First-principles data

crystal	symmetry	case	functional	remark	computed band gap [eV]	measured
ordered GeSe₀.₇₅Te₀.₂₅	P2₁/m, monoclinic	sheet, layer count 1	HSE	-	1.59	-
ordered Ta₀.₅Nb₀.₅Ge₂(010)	C2/m, monoclinic	10.1 Å thick film	HSE	-	0.00	-
ScPt₅Sb	P4/mmm, tetragonal	-	HSE	-	0.00	-
Sn₂Ge₂S₃Se₅	Pm, monoclinic	-	r2SCAN+rVV10	-	0.52	-
NbV₂Ga₂	-	(001) film, ~10 Å thick ({110} of the parent tetragonal lattice), outermost V replaced by Ta	HSE12s	-	0.00	-
BaAgSbSe₃(010)	P2₁/m, monoclinic	4.2 Å thick film	HISS+SOC	-	2.42	-
Y₅SbBi₄(110)	I4/m, tetragonal	13.9 Å thick film	WC	-	0.00	-
PtNiSi(001)	P4/nmm, tetragonal	12.0 Å thick film	r²SCAN	-	0.00	bulk PtNiSi (P-62m): band gap = 0 eV (metallic, no gap)
Ba2TaAs3	-	(100) film, about 13 Å thick (on the ordered crystal's own axes)	HSEsol	-	0.00	-
FePt₄Zn	P4/mmm, tetragonal	-	HSE	-	0.00	-
Ti₂Ag₂Cu₂AlGa	P4̄m2, tetragonal	-	DFT-LDA	-	0.00	-
chalcopyrite BeGeN₂	-	-	DFT-LDA	-	3.18	BeGeN2 (Pmc21): band gap = 4.9 eV (powder, diffuse reflectance)
PtAu(101̄0)	P6₃/mmc, hexagonal	14.5 Å thick film	HISS	-	0.00	bulk Au0.5Pt0.5 (alloy): band gap = 0 eV (metallic, no gap)
Ba3SiS3O2	Cmm2	-	HSE	-	3.83	-
Li₃Tl₂Br₅	C2/m, monoclinic	-	GAM	-	3.16	-
PbO₂(001)	Pnma, orthorhombic	14.1 Å thick film	BEEF-vdW	doubtful: the gap is so narrow that the bands may be crossed or inverted	0.14	bulk PbO2 (β, P42/mnm): optical gap = 1.7 eV
D019 WIr3	P63/mmc	(10-10) surface, 9.5 Å film	HSE	-	0.00	-
ordered Ba₀.₅Sr₀.₅Au₂(112̄0)	P6/mmm, hexagonal	7.1 Å thick film	r²SCAN	-	0.00	-
Ba₂CaO₃	Immm, orthorhombic	-	HSE	-	3.42	-
YbNiC2	Amm2	-	GGA-PBEsol	-	0.00	-
CaRh2Ge2	P4/nmm	-	HSE	-	0.00	-
Na5Cl4Br	C2/m	(010) surface, 4.0 Å film	HSE	-	5.47	-
Ga₆As₄PSb	P1, triclinic	-	DFT-LDA	-	0.16	-
CuB2C8N8	C2/m	sheet, 2 layers	HSE06+D3	-	4.54	-